formula & symmetry & case & functional & V/N [A^3/atom] & experiment \\
\hline
CaAg2GeS3Se & P21 & - & PET-OMat-S (machine-learned potential) & 24.6 & - \\
Sc$_7$Ni$_2$Te$_2$ & No. 44 & -1.5% strain applied along the [100] axis & r2SCAN+rVV10 & 21.2 & - \\
diiron nitride & No. 164 & - & PBEsol & 9.2 & Fe2N (P-31m): volume 9.75 Å³/atom (diffraction) \\
ordered RbZn$_{1.5}$Cd$_{2.5}$PAs$_2$ & No. 42 & - & r²SCAN & 24.8 & - \\
SrCrF$_6$ & No. 166 & - & PBEsol & 12.4 & volume 12.52 Å³/atom (diffraction) \\
rock-salt cadmium oxide & - & +1% (001) biaxial strain & HSE06 & 13.1 & unstrained CdO (Fm-3m): volume 12.95 Å³/atom (diffraction) \\
ZnSnCl$_6$ & No. 143 & - & HSE06 & 25.5 & - \\
Sr$_2$TiRuO$_6$ & No. 225 & - & SCAN+rVV10 & 11.9 & - \\
LaAu$_4$Ag & No. 216 & - & PBEsol & 19.8 & - \\
ZrTaReMoS$_8$ & No. 25 & - & rVV10 & 19.7 & - \\
Mg$_2$Y$_3$ & No. 123 & at 6 gigapascals & optPBE-vdW & 25.2 & - \\
LuZnPO & No. 166 & -2.4% strain applied along the [0001] axis & MACE-MPA-0 (machine-learned potential) & 15.8 & - \\
Hf4GaO8 & F-43m & -1% biaxial strain in the (001) plane & r²SCAN & 14.9 & - \\
TaCo$_3$ & No. 139 & - & EAM (force field) & 12.4 & TaCo3 (Pm-3m): volume 12.36 Å³/atom (diffraction) \\
Ca$_4$H$_6$BrCl & No. 12 & - & HSE06 & 14.7 & - \\
Bi2SbGaS6 & R3m & at 1.5 GPa & r2SCAN+D3(BJ) & 22.8 & - \\